Simulation summary

[HSE06@PBE] AgAsS₂ in R3̄: calculated band gap = 1.9 eV [measured: AgAsS2 (phase not stated): band gap 2.11 eV (295 K, indirect, polarization parallel to crystal axis, indirect absorption edge)]
[r2SCAN+SOC] MoSi2-type Hf₂Cu in I4/mmm, (001) in-plane biaxial strain of -1.6%: calculated band gap = 0.0 eV
[DFT (r2SCAN)] Tl₂BiAsSnS₆ in P3: calculated band gap = 1.2 eV
[rev-vdW-DF2] delta-niobium nitride, P = 2.5 GPa: calculated band gap = 0.0 eV [measured: NbN (Fm-3m) at ambient pressure: band gap 0 eV (a metal, no gap)]
[DFT (PBEsol)] Cs₄P₃Br₃ in Cm: calculated band gap = 2.1 eV
[revPBE] Ti₂Mo₃Ni in P3m1, P = 5 GPa: calculated band gap = 0.0 eV
[HSE06@PBE] Sr₂ZrSnO₆ in P4/mmm: calculated band gap = 5.7 eV
[DFT (PBEsol)] niobium digermanide in I4/mmm, initial structure: MoSi₂ type: calculated band gap = 0.0 eV [measured: NbGe2 (CrSi2 type, P6222): band gap 0 eV (metallic, no gap)]
[DFT (PBE)] Sc₂In₃AlN₆ in Pmm2: calculated band gap = 1.0 eV
[HSE06@PBE] orthorhombic barium metaplumbate, (001) in-plane biaxial strain of +2.4% (remark: doubtful: the step to a band edge, which was taken from another method's bands, may not hold here): calculated band gap = 0.3 eV
[HSE06@PBE] silica in C2, P = 10 GPa: calculated band gap = 7.5 eV [measured: SiO2 (phase not stated) at ambient pressure: band gap 9.0 eV (300 K)]
[DFT (PBE)] wurtzite ZnS in P63mc: calculated band gap = 2.1 eV [measured: band gap 3.91 eV (2H, 2 K, gap at Gamma)]
[DFT (PBE)] YH3 in Fm-3m, +2.4% biaxial strain in the (001) plane, other dimensions held: calculated band gap = 0.0 eV [measured: unstrained YH3 (P-3c1): optical gap 2.8 eV]
[AM05] MgZnHgTe₃ in Imm2: calculated band gap = 0.7 eV
[HSE06@PBE] InAl₂Sb₃ in P3m1, P = 1.5 GPa: calculated band gap = 1.5 eV
[hybrid DFT (HSE06)] Pb₂HfTiO₆ in R3m: calculated band gap = 4.1 eV
[DFT (PBE)] BaPbZr₂O₆ in P4/mmm: calculated band gap = 3.4 eV
[DFT (PBE)] In₅Al₂P₄As₃ in R3m: calculated band gap = 0.2 eV
[PBE0@PBE] lithium orthozirconate in Cmcm: calculated band gap = 6.9 eV
[HSEsol] In₂TeS in P2₁/m: calculated band gap = 0.8 eV
[HSE03] NbSeTe in P6₃mc: calculated band gap = 0.0 eV
[rev-vdW-DF2] Cs₂Pb₂ClBr₅ in Fmm2: calculated band gap = 1.8 eV
[GW (G0W0 from PBE)] zinc-blende aluminum arsenide in F4̄3m, shear strain of +6.75% between the [110] and [001] directions: calculated band gap = 1.6 eV [measured: unstrained AlAs (F-43m): band gap 2.16 eV (approximate)]
[AM05] tetrataenite (NiFe): calculated band gap = 0.0 eV